At the r²SCAN+rVV10 level, NbHfZr₂Se₈ in C2/m, no. 12 (+1% (100) biaxial strain) shows a volume of 25 Å^3/atom.

According to Tersoff (force field), GeSi2 in I-4m2 (-1.2% uniaxial strain along [001]) has a volume of 21 Å^3/atom.

At the r2SCAN level, VRu2Si in Fm-3m (at 7.5 GPa) (remark: not the ground state) shows a volume of 13 Å^3/atom.

At the CAM-B3LYP level, ScAgS₂ in P4̄m2, no. 115 shows a volume of 25 Å^3/atom.

At the r²SCAN+D3(BJ) level, Bi₂Li₅Cs in P3m1, no. 156 shows a volume of 28 Å^3/atom.

According to r²SCAN+rVV10, InRbO₂ in R3̄m, no. 166 (+3% uniaxial deformation along [0001]) has a volume of 16 Å^3/atom.

At the SevenNet-l3i5 (machine-learned potential) level, AgNaTe in P6₃/mmc, no. 194 shows a volume of 27 Å^3/atom.

According to PBEsol, CdHgSeTe in R3m (+1% biaxial strain in the (0001) plane) has a volume of 32 Å^3/atom.

At the r²SCAN+D3(BJ) level, Sr2TeBr2 in R-3m (+2.25% uniaxial strain along [0001]) shows a volume of 38 Å^3/atom.

According to PBEsol, AlGa2P2Sb in Cm (-2% biaxial strain in the (100) plane) has a volume of 22 Å^3/atom.

According to r²SCAN+rVV10, ZrPd2O6 in P-31m has a volume of 11 Å^3/atom.

At the r²SCAN+rVV10+SOC level, CaPbF₄ in I4₁/amd, no. 141 shows a volume of 15 Å^3/atom.

At the TM level, ZnV₄GeC₂ in P6̄m2, no. 187 shows a volume of 12 Å^3/atom.

At the LDA level, ZrHfTl₂S₄Cl₂ in Pm, no. 6 shows a volume of 24 Å^3/atom.

According to HSE06, La₂Ca₃ in R3̄m, no. 166 (under 8 GPa pressure) has a volume of 32 Å^3/atom.

According to optB88-vdW, TaNaSe₂ in P6̄m2, no. 187 has a volume of 21 Å^3/atom.

According to PET-MAD-S 1.6+D3(BJ) (machine-learned potential), SbSe2 in C2/m has a volume of 28 Å^3/atom.

At the r2SCAN level, Al₂Pd in Fm3̄m, no. 225 shows a volume of 17 Å^3/atom.

According to HSE06, V₂TiTaN₄ in Pmm2, no. 25 has a volume of 9 Å^3/atom.

According to PBEsol, Sn₂Lu₂O₇ in Fd3̄m, no. 227 has a volume of 12 Å^3/atom.

At the SevenNet-l3i5 (machine-learned potential) level, AuCs₅O₂Se in P4/mmm, no. 123 shows a volume of 39 Å^3/atom.

At the LDA level, Zr₂CO in R3̄m, no. 166 shows a volume of 12 Å^3/atom.

According to LDA, ZrHfO₄ in P4̄m2, no. 115 has a volume of 11 Å^3/atom.

At the PBEsol level, Al₇Ag in Fmmm, no. 69 shows a volume of 16 Å^3/atom.

At the MS-PBEl level, NbTa₂Si₂ in P4/mbm, no. 127 shows a volume of 16 Å^3/atom.

At the r2SCAN level, ScN in P6̄m2, no. 187 shows a volume of 12 Å^3/atom. In the lab, ScN (Fm-3m) shows a volume of 11.39 Å³/atom (diffraction).

According to MACE-MPA-0 (machine-learned potential), Ni₄CdSc in F4̄3m, no. 216 (+2% uniaxial deformation along [001]) has a volume of 14 Å^3/atom.

According to HSE06, SnAl₂SrO₆ in R3, no. 146 has a volume of 11 Å^3/atom.

According to SevenNet-l3i5 (machine-learned potential), NiNbSi in Imma, no. 74 has a volume of 13 Å^3/atom.

At the r2SCAN level, Al₆Ti₃Zr₂Hf in C2/m, no. 12 shows a volume of 18 Å^3/atom.

According to rVV10, Pt₂TaS₃TeSe₂ in Cm, no. 8 has a volume of 22 Å^3/atom.

At the PBEsol level, InBiSb₂S₆ in Imm2, no. 44 shows a volume of 23 Å^3/atom.